In the lab, SnP2S6 (R3) shows a band gap of 2.3 eV (layered rhombohedral R3, single crystal, UV-Vis-NIR transmission). According to LDA, SnP2S6 (No. 146) has a theoretical band gap of 1.1 eV.
According to r2SCAN+D4, LaRhO3 (No. 62) has a formation energy of -2.4 eV atom⁻¹.
As measured, GdFe2 (Fd-3m) has a = 7.393 Å (powder, energy-dispersive XRD at zero pressure). According to PBE+D3, C15 GdFe2 has a unit-cell parameter a of 7.167 Å.
In experiments on Gd2CuO4 (I4/mmm), the volume is 12.85 Å³/atom (diffraction). According to BLYP, Gd2CuO4 (No. 139) has a V/N of 14 Å^3/atom.
Experiment gives Ba2NiWO6 (Fm-3m) an ordered moment of 2.3 μB (perovskite, for Ni, neutron diffraction). At the vdW-DF3-opt2 level, double perovskite Ba2NiWO6 shows a local spin moment on Ni of 1.54 μ_B.
At the revPBE level, KPb2Cl5 (No. 14) (remark: without LO-TO splitting) shows a maximum zone-center phonon frequency (no LO-TO splitting) of 212 cm-1.
In experiments on CeB6 (Pm-3m), the C44 is 81 GPa (experiment of Lüthi et al. 1984). At the optB88-vdW level, CeB6 (No. 221) shows an elastic stiffness c33 of 474 GPa, an elastic stiffness c44 of 78.9 GPa and an elastic stiffness c66 of 78.9 GPa.
According to AM05, C15 Laves phase CeIr2 has a V/N of 18 Å^3/atom.
According to B3LYP, Cr3Ir (No. 223) has a local spin moment on Cr of 3.04 μ_B.
Measurements on Ru3Sn7 (Im-3m) find a volume of 20.46 Å³/atom (293 K, diffraction). At the MS2 level, Ru3Sn7 (No. 229) shows a V/N of 21 Å^3/atom.
In the lab, CrSi2 (P6222) shows a = 4.431, c = 6.364 Å (single crystal, XRD). At the BLYP level, C40 CrSi2 shows a unit-cell parameter a of 4.483 Å and a cell parameter along the c axis of 6.433 Å.
At the SCAN level, C15 ZrMo2 (No. 227) shows an elastic stiffness c33 of 262 GPa, an elastic stiffness c44 of 65.4 GPa and an elastic stiffness c66 of 65.4 GPa.
At the r2SCANh level, tetragonal scheelite BiVO4 (I41/a) (on the r2SCAN structure) shows a theoretical band gap of 3.1 eV.
In experiments on AgGaSe2 (I-42d), the formation enthalpy is -239.4 kJ/mol, or -0.6203 eV/atom (298 K, EMF). At the RPBE level, chalcopyrite AgGaSe2 shows a formation energy of -0.4 eV atom⁻¹.
Experimentally, Tc (P63/mmc) has a bulk modulus of 281 GPa. According to vdW-DF3-opt2, hcp Tc has a compression modulus of 313 GPa.
In experiments on NiS2 (Pa-3), a = 5.68 Å (cubic). According to revTPSS, pyrite-type NiS2 (No. 205) has a unit-cell parameter a of 5.614 Å.
At the vdW-DF-cx level, delafossite AgInO2 (No. 166) shows a formation energy of -1.1 eV atom⁻¹.
At the SCAN level, BaV6O11 (No. 194) shows a V/N of 11 Å^3/atom.
Experimentally, CaWO4 (I41/a) has a highest zone-centre phonon of 911 cm⁻¹ (room-temperature Raman scattering). At the BEEF-vdW level, scheelite-type CaWO4 (remark: without LO-TO splitting) shows a maximum zone-center phonon frequency (no LO-TO splitting) of 890 cm-1.
Experiment gives TiTe2 (P-3m1) a band gap of 0 eV (metallic, no gap). At the r2SCAN level, 1T-TiTe2 shows a theoretical band gap of 0.0 eV.
Experiment gives FeSi (P213) a formation enthalpy of -78.5 kJ/mol (298 K). At the HSEsol level, ε-FeSi shows a formation energy of -0.2 eV atom⁻¹.
According to MS2, Th2S3 (No. 62) has a net magnetic moment μ of 0.0 μ_B/atom.
Measurements on CsI (Pm-3m) find a formation enthalpy of -336.7 kJ/mol (B2, 298 K). According to revPBE, CsCl-type CsI (No. 221) has a formation energy of -1.5 eV atom⁻¹.
Experimentally, NiCr2O4 (Fd-3m) has a saturation moment per atom of 0.043 μB (spinel). At the optB86b-vdW level, NiCr2O4 (No. 227) shows a net magnetic moment μ of 0.1 μ_B/atom.